DFT results

r2SCAN gives monoclinic rubidium barium copper oxide (Rb2BaCu4O8) in #12 an average surface energy of the equilibrium crystal shape of 0.31 J/m2, a surface area fraction of the dominant form on the equilibrium crystal shape of 39 %, an equilibrium morphology flatness of 1.62 and an E_form (5 nm NP) of -1.185 eV per atom.
r2SCAN gives rhombohedral Hf-Co compound Hf2Co17 in #166 a mass density of 9.96 g cm⁻³, an atomisation energy per atom of 4.95 eV per atom and a Fermi-level density of states of 0.68 per eV per atom.
r2SCAN+rVV10 gives orthorhombic thallium copper tin selenide (Tl2Cu2SnSe4) in #72 a mass density of 7.22 g cm⁻³, a decomposition energy (negative if stable) of 32 meV atom⁻¹, an atomisation energy per atom of 3.39 eV per atom and a Fermi-level density of states of 0.03 per eV per atom.
r2SCAN gives trigonal lithium yttrium telluride (LiYTe2) in #164 a magnetic moment of 0.00 μB per atom.
PBEsol gives tetragonal K-Ca-Au compound KCa2Au4 (110) in #139 a work function φ of 2.64 eV.
r2SCAN gives orthorhombic Cu-Zn-Ga compound Cu11ZnGa4 in #35 a V/N of 12.3 Å^3/atom.
r2SCAN predicts that cubic lanthanum palladium oxide (La4Pd6O19) in #197 has an E_f of -1.65 eV per atom.
HSE06 gives monoclinic YHF2 in #11 a theoretical band gap Eg of 5.54 eV.
PBEsol predicts that rhombohedral Ag-Cd-Al compound Ag4Cd2Al3 in #160 has an incompressibility of 97 GPa.
r2SCAN+rVV10 predicts that tetragonal Ti-V-Ga compound TiVGa6 (110) in #123 has a work function φ of 4.24 eV.
r2SCAN gives Co2Be3Si in P4mm a shear modulus μ of 122 GPa and a tensile modulus of 301 GPa.
In the lab, CuSiO3 (R-3) shows a volume of 15.50 Å³/atom (diffraction). r2SCAN+U+rVV10 predicts that tetragonal copper metasilicate in #127 has a V/N of 13.6 Å^3/atom.